Calculations on PdCs2ClBr3 (space group Amm2) with DFT-PBEsol yield a static dielectric constant of 5.

With N12, we obtain for CaBa2Te3 (space group P-3m1) a static dielectric constant of 14.

With DFT-r2SCAN, we obtain for La2RbCsO4 (space group P-6m2) (+3% biaxial strain in the (0001) plane, other dimensions held) a static dielectric constant of 26.

Calculations on tetragonal SrHfO3 (space group I4/mcm) (+4.5% biaxial strain in the (100) plane) with DFT-r2SCAN (remark: doubtful: two programs disagree under PBEsol) yield a static dielectric constant of 86. Measurements on unstrained SrHfO3 (orthorhombic perovskite, Pnma) find a static permittivity of 26.2 (300 K, parallel-plate capacitance).

With DFT-r2SCAN, we obtain for HfAgCuMgTe4 (space group I-4) a static dielectric constant of 10.

With DFT-r2SCAN, we obtain for Mg4STe3 (space group Cm) (+2% biaxial strain in the (001) plane) a static dielectric constant of 7.

With DFT-r2SCAN, we obtain for YAP (yttrium orthoaluminate) (at 9 GPa) a static dielectric constant of 15. Measurements on YAlO3 (orthorhombic, Pnma) at ambient pressure find a static permittivity of 16 (at 1 MHz).

With DFT-r2SCAN, we obtain for RbVOBr3Cl (space group P1) (remark: doubtful) a static dielectric constant of 7.

Calculations on Cs3Li3P2 (space group R-3m) with r2SCAN+D3(BJ)-ATM yield a static dielectric constant of 14.

Calculations on Mg4SSe2Te (space group Pmm2) with DFT-PBEsol yield a static dielectric constant of 7.

Calculations on Na3AuC4N4 (space group R3c) with DFT-PBEsol yield a static dielectric constant of 7.

With DFT-PBEsol, we obtain for TaNa3Se2Po2 (space group Fmm2) (remark: doubtful) a static dielectric constant of 14.

With DFT (LDA), we obtain for KBrI2 (space group P6_3/mmc) a static dielectric constant of 7.

With DFT-PBEsol, we obtain for CaSb2SnO6 (space group R3) a static dielectric constant of 10.

Calculations on SrCa4O5 (space group C2/m) (+1.6% biaxial strain in the (001) plane) with DFT-r2SCAN yield a static dielectric constant of 17.

With DFT-PBEsol, we obtain for SnY2Te4 (space group C2/m) (remark: doubtful) a static dielectric constant of 31.

Calculations on Na2GeMoN4 (space group I-4) with r2SCAN+D3(BJ)-ATM yield a static dielectric constant of 12.

With DFT-PBEsol, we obtain for AlY2Cu3O6 (space group C2/m) a static dielectric constant of 11.

With DFT-PBEsol, we obtain for Bi4Rh4SeS3 (space group R3) (remark: doubtful) a static dielectric constant of 40.

Calculations on BaLi4P2 (space group R-3m) with DFT-PBEsol yield a static dielectric constant of 21.

Calculations on Y2LuLaO6 (space group Pm) (+0.5% uniaxial strain along [100]) with DFT-PBEsol yield a static dielectric constant of 21.

Calculations on AlYO2S (space group P4mm) with DFT-PBEsol yield a static dielectric constant of 11.

With DFT-r2SCAN, we obtain for Ba3SrO8 (space group Immm) a static dielectric constant of 16.

Calculations on NaK2SbO4 (space group I-4) with r2SCAN+D3(BJ) yield a static dielectric constant of 13.